Crystal & Symmetry & Functional & Result & measured \\
\hline
Al₃GaIn₂P₆ & P1, no. 1 & DFT (r2SCAN) & crystal density 3.552 g/cm^3; mean nearest-neighbour distance 2.393 angstrom; a 6.855 angstrom; unit-cell edge length b 6.865 angstrom; c 6.875 angstrom; Al–neighbour distance averaged over the 4 closest atoms 2.376 angstrom & - \\
CuMg₃Zn₂ & Amm2, no. 38 & DFT (r2SCAN) & crystal density 4.225 g/cm^3; mean nearest-neighbour distance 2.630 angstrom; a 4.348 angstrom; unit-cell edge length b 8.361 angstrom; c 5.779 angstrom; mean bond length between the Cu site and its 12 nearest neighbours 2.905 angstrom & - \\
HfZrRh2P2 & R3m & DFT (r2SCAN) & crystal density 8.508 g/cm^3; mean nearest-neighbour distance 2.559 angstrom; a 4.201 angstrom; c 20.59 angstrom; mean bond length between the P site and its 4 nearest neighbours 2.573 angstrom & - \\
Al₄N₅Sc & I4/m, no. 87 & hybrid DFT (HSE06) & crystal density 4.166 g/cm^3; mean nearest-neighbour distance 1.989 angstrom; a 6.507 angstrom; c 4.198 angstrom; mean bond length between the Al site and its 6 nearest neighbours 2.058 angstrom & - \\
Cd₅SeTe₄ & R3m, no. 160 & DFT (r2SCAN) & crystal density 5.636 g/cm^3; mean nearest-neighbour distance 2.782 angstrom; a 4.580 angstrom; mean bond length between the Cd site and its 4 nearest neighbours 2.805 angstrom & - \\
CaO₆SZn₂ & R3̄, no. 148 & DFT (r2SCAN) & crystal density 4.492 g/cm^3; mean nearest-neighbour distance 1.813 angstrom; a 4.980 angstrom; c 15.43 angstrom; mean bond length between the S site and its 6 nearest neighbours 1.690 angstrom & - \\
C₄Ta₂TiV & P2/m, no. 10 & DFT (r2SCAN) & crystal density 10.19 g/cm^3; mean nearest-neighbour distance 2.165 angstrom; a 5.316 angstrom; unit-cell edge length b 3.090 angstrom; c 5.354 angstrom; ∠(a, c) of the conventional cell 109.6 degrees & - \\
Ga₂Li₂SSe₃ & C2, no. 5 & DFT (r2SCAN) & crystal density 3.904 g/cm^3; mean nearest-neighbour distance 2.374 angstrom; a 12.08 angstrom; unit-cell edge length b 5.831 angstrom; c 5.766 angstrom; ∠(a, c) of the conventional cell 117.8 degrees & - \\
AsKS₂ & P3̄m1, no. 164 & hybrid DFT (HSE06) & crystal density 3.222 g/cm^3; mean nearest-neighbour distance 2.739 angstrom; a 3.792 angstrom; c 7.372 angstrom; mean bond length between the As site and its 6 nearest neighbours 2.596 angstrom & - \\
As₂Au₆O₆SSe & R3, no. 146 & DFT (r2SCAN) & crystal density 8.419 g/cm^3; mean nearest-neighbour distance 1.880 angstrom; a 8.920 angstrom; c 13.21 angstrom; average distance from the Au site to the atoms in its nearest-neighbour shell 2.433 angstrom & - \\
S₄Se₂Ti₃ & Cm, no. 8 & r2SCAN+rVV10 & crystal density 3.916 g/cm^3; mean nearest-neighbour distance 2.437 angstrom; a 13.20 angstrom; unit-cell edge length b 3.452 angstrom; c 8.394 angstrom; ∠(a, c) of the conventional cell 107.6 degrees & - \\
V2W & I4/mmm & DFT (r2SCAN) & crystal density 11.24 g/cm^3; mean nearest-neighbour distance 2.630 angstrom; a 3.050 angstrom; c 9.078 angstrom; mean bond length between the V site and its 14 nearest neighbours 2.808 angstrom & - \\
Pd₂Si₂Y & I4/mmm, no. 139 & DFT-PBEsol & crystal density 7.144 g/cm^3; mean nearest-neighbour distance 2.526 angstrom; a 4.096 angstrom; c 9.916 angstrom; mean bond length between the Y site and its 16 nearest neighbours 3.168 angstrom & a = 4.128, c = 9.857 Å (powder, X-ray diffraction) \\
CHf₄O₃ & Pm3̄m, no. 221 & DFT-PBEsol & crystal density 13.76 g/cm^3; mean nearest-neighbour distance 2.269 angstrom; a 4.538 angstrom; mean bond length between the O site and its 6 nearest neighbours 2.269 angstrom & - \\
ScMnFeCo3 & R3m & DFT (r2SCAN) & crystal density 6.982 g/cm^3; mean nearest-neighbour distance 2.540 angstrom; a 4.821 angstrom; c 11.79 angstrom; Fe–neighbour distance averaged over the 6 closest atoms 2.408 angstrom; Co–neighbour distance averaged over the 6 closest atoms 2.409 angstrom & - \\
AgTeTl & P6̄m2, no. 187 & DFT (r2SCAN) & crystal density 7.862 g/cm^3; mean nearest-neighbour distance 3.040 angstrom; a 4.757 angstrom; c 4.740 angstrom; shortest Ag–X distance (X any atom) 2.747 angstrom & - \\